crystal & space group & system & theory & remark & result & experiment \\
\hline
TiSiCO$_{6}$ & P2 & - & PBEsol+U & - & calculated VBM–CBM gap 3.85 eV & - \\
Hg$_{2}$SSe(10$\bar{1}$0) surface & P6$_{3}$mc & 11.3 Å film & Stillinger-Weber (force field) & - & surface energy 0.50 J m-2 & - \\
Pt3ZnNi2 & C2/m & - & MACE-MPA-0 (machine-learned potential) & - & K$_{0}$ 201 GPa & - \\
HfZrS4 & C2/m & sheet, 3 layers & HSE & - & electron affinity 5.02 eV & - \\
Ta$_{3}$CN$_{2}$ & R32 & Ti$_{Ta}$, 1 in 12 & r²SCAN & - & DOS within ~0.4 eV of E$_{F}$ 0.471 states/eV per atom & - \\
hafnium titanium oxide Hf$_{3}$TiO$_{8}$ & Immm & - & GGA-PBE & doubtful: the cell and its end members may not have kept one structure & mixing energy relative to TiO$_{2}$ and HfO$_{2}$ in the P42/mnm structure 17.33 meV/atom & - \\
GeSi$_{3}$O$_{8}$ & P2/m & - & PBE0 & - & calculated largest spacing between adjacent energy levels near the Fermi level 6.703 eV; calculated energy separation between the highest filled and lowest empty states 6.703 eV & - \\
Rb2TeBr6 & Fm-3m & - & DFT-LDA & - & cell volume per atom 31.5 Å3/atom & - \\
aurostibite (AuSb$_{2}$) & - & (001) surface, 10.2 Å film & GGA-PBEsol & doubtful: it includes the strain energy of another functional's geometry & surface energy 0.55 J m-2 & - \\
hcp Al(10$\bar{1}$0) surface & - & 12.4 Å film & MS2 & - & WF 4.03 eV & Al (Fm-3m): work function = 4.08 eV (approximate, electrode metal) \\
K2PtCl6-type Rb$_{2}$TeCl$_{6}$(111) surface & - & 18.3 Å film & GGA-PBE & - & surface energy 0.04 J m-2 & - \\
H$_{4}$SnN$_{2}$F$_{2}$ & C2/m & - & SevenNet-l3i5+D3(BJ) (machine-learned potential) & - & cell volume per atom 9.5 Å3/atom & volume = 9.46 Å³/atom (293 K, diffraction) \\